crystal; symmetry; system; method; remark; result; experiment
Zn9Ni2Au; P4/mmm, #123; -; MACE-MPA-0 (machine-learned potential); -; "C44 40.38 GPa; Poisson's ratio (Hill) 0.355; polycrystalline longitudinal sound velocity 4.035 km s⁻¹; transverse wave speed cT in a polycrystalline solid 1.912 km s⁻¹; Debye temperature from elastic constants 266.6 K"; -
CaRuC; P4/nmm; at 1.5 GPa; r2SCAN+SOC; -; volume per atom 19 A^3/atom; -
Cu2Sn2Te3; P21/c, #14; -; hybrid DFT (HSE06); -; density of electronic states g(E) within roughly 0.4 eV on either side of the Fermi level 0.149 states/eV per atom; -
CsCo2Se2; I4/mmm, #139; -; DFT (r2SCAN); -; "density of electronic states g(E) within roughly 0.2 eV on either side of the Fermi level 0.561 states/eV per atom; spin polarization near the Fermi level -66.38 %; largest single-site spin moment (m_max) 2.236 μ_B"; ordered moment 0.52 μB (single crystal, for Co, SQUID-VSM magnetisation)
ordered TlO3Br0.5Cl0.5; R3m, #160; -; DFT (PBEsol); -; E_f -0.3 eV per atom; -
IrRhZnAl; P42/mmc, #131; -; DFT (PBEsol); -; total energy with respect to the F-43m-ordered phase 10.41 meV atom⁻¹; -
Zr2MoSi2; P4/mbm, #127; under +5.4% shear between [110] and [001]; DFT (r2SCAN); -; computed electronic band gap 0.0 eV; -
Pb3ZrTiSnO9; Cm, #8; -1% (010) biaxial strain; mBJ; -; computed smallest valence-to-conduction band gap at the same k-point 3.686 eV; -
Sc3VCo4; R-3m; -; DFT (r2SCAN); doubtful; volume per atom 15 A^3/atom; -
KAlSe2; I4/mcm; +2.4% biaxial strain in the (001) plane; DFT (r2SCAN); -; "strong-absorption onset (α = 10 μm⁻¹) 4.411 eV; optical reflectance for 589 nm light 14.94 %; refractive index at a wavelength of 589 nm 2.260; extinction coefficient κ (λ = 589 nm) 0.000; refractive index at a wavelength of 193 nm 2.648; extinction coefficient κ (λ = 193 nm) 1.903"; -
GdIn2; P6/mmm, #191; -; hybrid DFT (HSE06); doubtful: it includes the strain energy of another functional's geometry; E_f -0.5 eV per atom; -
Na2La2NCl5; I4/mmm, #139; -; HSE06+D3(BJ); -; computed electronic band gap 0.5 eV; -
Cu6Fe2SnS8; P-4m2; +3% biaxial strain in the (001) plane; hybrid DFT (HSE06); "not the ground state; doubtful: the run may have ended in a false, metastable or unconverged electronic or spin state"; magnetic moment per atom 0.4 μ_B/atom; -
RuN3O3I; P63mc; -; SevenNet-0 (machine-learned potential); doubtful: it includes the strain energy of another functional's geometry; E_f -0.1 eV per atom; -
C2H3AuClN; P21/m, #11; pressure: 1.5 GPa; GW (G0W0@r2SCAN); -; computed electronic band gap 5.1 eV; -
AcCd2BiO6; R3, #146; -2.4% (0001) biaxial strain; hybrid DFT (HSE06); -; conduction-band effective mass 0.30 m0; -